Computed values

Compound & Space group & System & Theory & Remark & Result & observed \\
\hline
HfN$_5$NbTi$_2$Zr & Imm2, no. 44 & +2% strain applied along the [010] axis & DFT-r2SCAN & - & longest distance from Hf to its first shell of neighbours 2.256 Å; mean transverse strain -0.328 % & - \\
MoO$_6$Re & - & 2D form & DFT-PBE & - & density of states within about 0.2 eV of the Fermi level 0.174 states/eV per atom & - \\
ordered Cd$_{0.5}$Zn$_{0.5}$Se$_{0.5}$S$_{0.5}$ & Pmm2, no. 25 & -3% isotropic strain within the (001) plane & DFT-PBE & - & longest distance from Zn to its first shell of neighbours 2.466 Å; strain normal to the (001) plane 3.656 % & - \\
W2GeSi3 & I41md & - & DFT-r2SCAN & - & lattice constant a 4.587 Å; lattice constant c 15.78 Å; density 10.49 g/cm³; mean distance to the nearest neighbour 2.600 Å; shortest distance from Si to its first shell of neighbours 2.568 Å; longest distance from Si to its first shell of neighbours 2.675 Å & - \\
AsSbSeTe$_2$ & - & 2D form & DFT-PBEsol & - & ionization energy 4.94 eV & - \\
ordered Ga$_{0.5}$Al$_{0.5}$As$_{0.25}$Sb$_{0.75}$ & R3m, no. 160 & -0.75% strain applied along the [0001] axis & PET-OMat-S (machine-learned potential) & - & lowest optical phonon at the zone centre (negative if imaginary) 36.87 cm⁻¹ & - \\
ordered Sc$_{0.8}$Al$_{0.2}$N & R$\bar{3}$m, no. 166 & -2.4% strain applied along the [0001] axis & DFT-PBEsol & - & mean transverse strain 0.467 % & - \\
AsS$_9$Sb$_2$Tl$_9$ & P3m1, no. 156 & +3% isotropic strain within the (11$\bar{2}$0) plane & RPBE & - & mean electron mass 0.71 m_e & - \\
ordered Cd$_{0.5}$Zn$_{0.5}$In$_2$O$_4$ & F$\bar{4}$3m, no. 216 & - & DFT-PBEsol & doubtful & hole mass (harmonic mean over directions) 3.663 m_e & - \\
MgO$_2$Pb & P4mm, no. 99 & - & vdW-DF-cx & doubtful: it relaxed to a cell whose proportions differ from the given one's by over 8%; without LO-TO splitting & top optical phonon 536 cm-1 & - \\
As$_6$P$_5$Sb & Cm, no. 8 & - & DFT-PBEsol & doubtful: it includes the strain energy of another functional's geometry & energy of formation 0.08 eV/atom & - \\
Cd$_3$Ge$_3$Ni$_4$ & P2/m, no. 10 & at 20 gigapascals & DFT-PBEsol & - & volume 13.6 Å³/atom & - \\
HfSSe & - & 2D form & DFT-HSE06 & - & electron affinity 4.76 eV & - \\
alpha-nickel monosulfide & - & P63/mmc starting geometry & DFT-PBEsol & doubtful: it includes the strain energy of another functional's geometry & energy of formation -0.37 eV/atom & formation enthalpy -0.481 eV/atom (NiAs type, 298 K) \\
HfTiO4 & I-4m2 & -1.6% biaxial strain in the (001) plane & MACE-MPA-0 (machine-learned potential) & - & energy relative to the unstrained cell 5.679 meV/atom; mean in-plane stress, positive in tension -4.379 GPa & - \\
fcc Ir & Fm-3m & at 10 GPa & DFT-r2SCAN & - & density of states within about 0.2 eV of the Fermi level 0.856 states/eV per atom; mean Fermi velocity 8.318 10⁵ m/s; melting point 2825 K & Ir (fcc, Fm-3m) at ambient pressure: melting point 2720 K \\
Co$_2$Fe$_3$Ni$_7$ & Pmmm, no. 47 & -2% isotropic strain within the (001) plane & EAM (force field) & - & volume 11.0 Å³/atom & - \\
iron chromium sulfide & Fd$\bar{3}$m, no. 227 & at 5 gigapascals & DFT-r2SCAN & - & density of states within about 0.4 eV of the Fermi level 0.364 states/eV per atom; spin polarisation near the Fermi level 96.53 %; largest spin moment on one atom 3.208 μB & FeCr2S4 (Fd-3m) at ambient pressure: ordered moment 3.69 μB (for Fe, 4 K, neutron powder diffraction) \\
ordered SnS$_{0.25}$Se$_{1.75}$ & C2, no. 5 & same cell size and shape as Ge$_4$SSe$_7$ & DFT-r2SCAN & - & hole mass (harmonic mean over directions) 0.406 m_e & - \\
O$_6$Sn$_5$ & P2$_1$/c, no. 14 & +3.6% strain applied along the [001] axis & GLLB-SC & doubtful & hole mass (harmonic mean over directions) 0.821 m_e & - \\
BCl$_4$Na & Cmcm, no. 63 & - & r²SCAN+D3(BJ) & doubtful: it includes the strain energy of another functional's geometry & energy of formation -1.47 eV/atom & - \\
ordered Ba$_{0.5}$Sr$_{0.5}$ZrO$_3$ & Fm$\bar{3}$m, no. 225 & - & HSE06@PBE & - & calculated smallest direct gap 5.198 eV & - \\
ordered HfS$_{1.25}$Te$_{0.75}$ & Pm, no. 6 & +1.5% strain applied along the [010] axis & PBE+D3(BJ) & - & volume 24.9 Å³/atom & - \\
ordered CuCl$_{0.5}$Br$_{0.5}$ & Amm2, no. 38 & - & GFN1-xTB (tight binding) & doubtful: it relaxed to a cell whose proportions differ from the given one's by over 8% & volume 18.9 Å³/atom & - \\